Calculated properties

According to PBEsol, Heusler MnFe2Al (space group #225) (remark: not the ground state) has a lattice constant a of 5.601 Å, a density of 7.320 g/cm³, a mean distance to the nearest neighbour of 2.425 Å, a shortest distance from Mn to its first shell of neighbours of 2.425 Å and a longest distance from Mn to its first shell of neighbours of 2.425 Å. In the lab, it shows a = 5.816 Å (experiment). According to PBE, orthorhombic Ba2BiTaO6 (space group #25) ([001] axis strained uniaxially by +2%) has a lattice constant a of 4.057 Å, a lattice constant b of 7.981 Å, a lattice constant c of 5.683 Å, a density of 6.863 g/cm³, a mean distance to the nearest neighbour of 2.139 Å and a shortest distance from Bi to its first shell of neighbours of 2.213 Å. According to PBEsol, tetragonal RbCuTiN2 (space group #115) (biaxial ε∥ = +0.8%, (110) plane) has a lattice constant a of 3.578 Å, a lattice constant c of 6.483 Å, a density of 4.499 g/cm³, a mean distance to the nearest neighbour of 2.197 Å, a shortest distance from Ti to its first shell of neighbours of 2.015 Å and a longest distance from Ti to its first shell of neighbours of 2.015 Å. According to PBEsol, MgSnN2 (space group R3m) has a lattice constant a of 3.405 Å, a lattice constant c of 16.81 Å, a density of 5.048 g/cm³, a mean distance to the nearest neighbour of 2.047 Å, a shortest distance from Mg to its first shell of neighbours of 2.064 Å and a longest distance from Mg to its first shell of neighbours of 2.141 Å. According to PBEsol, monoclinic HfZrO4 (HZO) (space group #11) (biaxial ε∥ = +0.8%, (001) plane) has a lattice constant a of 5.195 Å, a lattice constant b of 3.599 Å, a lattice constant c of 7.093 Å, a density of 8.358 g/cm³, a mean distance to the nearest neighbour of 2.060 Å and a shortest distance from Zr to its first shell of neighbours of 2.062 Å. At the PBE level, monoclinic Pt3Zn3Sn2 (space group #6) shows a lattice constant a of 5.621 Å, a lattice constant b of 4.019 Å, a lattice constant c of 7.136 Å, a density of 11.15 g/cm³, a mean distance to the nearest neighbour of 2.592 Å and a β of the conventional cell of 109.7 °. At the PBE+U level, monoclinic Li4TiCrO6 (space group #5) shows a lattice constant a of 5.092 Å, a lattice constant b of 8.701 Å, a lattice constant c of 5.132 Å and a β of the conventional cell of 110.3 °. At the PBE level, monoclinic AgCuAl2 (space group #10) (biaxial ε∥ = +2.4%, (001) plane) shows a lattice constant a of 4.742 Å, a lattice constant b of 2.969 Å, a lattice constant c of 4.848 Å, a density of 5.952 g/cm³, a mean distance to the nearest neighbour of 2.651 Å and a shortest distance from Cu to its first shell of neighbours of 2.651 Å. At the PBEsol level, cubic rubidium hexafluoromanganate(IV) (biaxial ε∥ = -1.6%, (111) plane) shows a lattice constant a of 8.412 Å, a density of 3.794 g/cm³, a mean distance to the nearest neighbour of 2.074 Å, a shortest distance from Mn to its first shell of neighbours of 1.820 Å, a longest distance from Mn to its first shell of neighbours of 1.820 Å and a strain normal to the (111) plane of 1.354 %. Measurements on unstrained Rb2MnF6 (cubic, K2PtCl6 type, Fm-3m) find a = 8.43 Å (X-ray powder diffraction) and a density of 3.73 g/cm³ (X-ray density). According to PBE, trigonal Ga3As2Sb (space group #156) (biaxial ε∥ = +2%, (0001) plane) has a lattice constant a of 4.265 Å, a lattice constant c of 20.30 Å, a density of 4.993 g/cm³, a mean distance to the nearest neighbour of 2.531 Å, a shortest distance from Sb to its first shell of neighbours of 2.644 Å and a longest distance from Sb to its first shell of neighbours of 2.694 Å. At the PBE+D3(BJ) level, hexagonal MoReS4 (space group #187) (P = 4 GPa) shows a lattice constant a of 3.097 Å, a lattice constant c of 11.57 Å, a density of 7.089 g/cm³, a mean distance to the nearest neighbour of 2.388 Å, a shortest distance from Re to its first shell of neighbours of 2.391 Å and a longest distance from Re to its first shell of neighbours of 2.391 Å. According to PBE, orthorhombic HfSi5C4Ge2 (space group #25) (biaxial ε∥ = +1.6%, (100) plane) has a lattice constant a of 3.348 Å, a lattice constant b of 3.447 Å, a lattice constant c of 15.35 Å, a density of 4.801 g/cm³, a mean distance to the nearest neighbour of 2.073 Å and a shortest distance from Ge to its first shell of neighbours of 2.322 Å. According to PBEsol, orthorhombic SrNiO2 (space group #63) (magnetic ordering: ferromagnetic) has a lattice constant a of 3.661 Å, a lattice constant b of 16.12 Å, a lattice constant c of 3.707 Å, a density of 5.415 g/cm³ and a mean distance to the nearest neighbour of 2.016 Å. In experiments on SrNiO2 (Cmcm), a = 3.581, b = 16.362, c = 3.915 Å (diffraction, on the paper's own axes). According to r²SCAN, orthorhombic Ba2TiPbO6 (space group #38) (biaxial ε∥ = -0.75%, (001) plane) has a lattice constant a of 8.115 Å, a lattice constant b of 5.906 Å, a lattice constant c of 6.041 Å, a density of 7.177 g/cm³, a mean distance to the nearest neighbour of 2.133 Å and a shortest distance from Ti to its first shell of neighbours of 1.839 Å. At the PBE level, Mg4SeTe3 (space group P3m1) shows a lattice constant a of 4.519 Å, a lattice constant c of 14.68 Å, a density of 3.575 g/cm³, a mean distance to the nearest neighbour of 2.727 Å, a shortest distance from Se to its first shell of neighbours of 2.590 Å and a longest distance from Se to its first shell of neighbours of 2.691 Å. According to PBE, WTiO4 (space group I-4m2) (-1% biaxial strain in the (001) plane) has a lattice constant a of 3.891 Å, a lattice constant c of 8.742 Å, a density of 7.420 g/cm³, a mean distance to the nearest neighbour of 1.948 Å, a shortest distance from W to its first shell of neighbours of 1.946 Å and a longest distance from W to its first shell of neighbours of 2.064 Å.